Simulation summary

Task: estimate the PBE+D3(BJ) result for Pt3NbS4Se4 (space group P3m1).
Answer: ΔHf -0.24 eV atom⁻¹

Q: What does r2SCAN give for the titanium tantalum nitride TiTaN₂ (space group No. 123)?
A: The ΔHf is -1.50 eV atom⁻¹.

Q: What does PBEsol give for the sodium magnesium vanadium oxide NaMgVO₄ (space group No. 63) (uniaxial strain ∥ [001]: +1%)?
A: The volume is 11.9 Å³ per atom.

Task: estimate the PBEsol result for ordered Sn₀.₁₂₅Si₀.₃₇₅Ge₀.₅ (space group No. 121).
Answer: volume 22.8 Å³ per atom

Task: estimate the rVV10 result for Ti₄CN₃ (space group No. 221).
Answer: density of states within about 0.2 eV of the Fermi energy 0.373 states/eV per atom

Task: estimate the PBE result for ordered Ba₁.₅Sr₀.₅SnO₄ (space group No. 38) (remark: doubtful: it includes the strain energy of another functional's geometry).
Answer: ΔHf -2.32 eV atom⁻¹

Task: estimate the PBEsol result for rutile SnO2 (space group P42/mnm) (+3% uniaxial strain along [001], other dimensions held).
Answer: average electron effective mass 0.15 m0
When unstrained SnO2 (P42/mnm) is measured, the electron mass is 0.3 m_e (density-of-states).

Task: estimate the PBEsol result for the barium hafnium sulfide BaHfS₃ (space group No. 140).
Answer: shear modulus (VRH average) 37.16 GPa, VRH-averaged elastic modulus E 96.62 GPa, relative energy vs. the P4mm polymorph -30.55 meV/atom, ν (Hill average) 0.300 and polycrystalline longitudinal sound velocity 4.766 km s⁻¹

Q: What does MACE-MPA-0 (machine-learned potential) give for Sr2ZrSnO6 (space group I4/m) (-1.6% uniaxial strain along [001])?
A: The strain-induced change in total energy is 2.984 meV/atom and the tension-positive uniaxial stress is -4.349 GPa.

Q: What does PET-MAD-S 1.6 (machine-learned potential) give for BiTe (space group R-3m) (+2.25% biaxial strain in the (0001) plane) (remark: doubtful: it relaxed to a cell whose proportions differ from the given one's by over 8%)?
A: The volume is 33.5 Å³ per atom.
Experiment gives unstrained BiTe (P-3m1) a volume of 33.94 Å³/atom (diffraction).

Task: estimate the PBEsol result for the Co-Ag-Al compound Co₂AgAl₃ (space group No. 8).
Answer: volume 13.2 Å³ per atom

Task: estimate the revTPSS result for an atomically thin sheet of ordered HfSe₁.₅S₀.₅ (uniaxially strained by -0.8% along a shortest lattice vector).
Answer: ionisation energy 5.57 eV

Task: estimate the PBEsol result for the zirconium platinum germanide ZrPtGe (space group No. 216) (remark: without LO-TO splitting).
Answer: highest optical phonon frequency at Γ 213 cm^-1

Q: What does PBE give for the magnesium scandium gallium oxide MgScGaO₄ (space group No. 160) (uniaxial strain ∥ [0001]: +3%)?
A: The computed smallest direct gap is 3.030 eV.

Task: estimate the r2SCAN result for the strontium tin titanium oxide Sr₂SnTiO₆ (space group No. 25).
Answer: computed bandgap 2.61 eV

Q: What does PBE give for Ta₂CN (space group No. 156) (-3% equibiaxial strain in (0001))?
A: The volume is 13.2 Å³ per atom.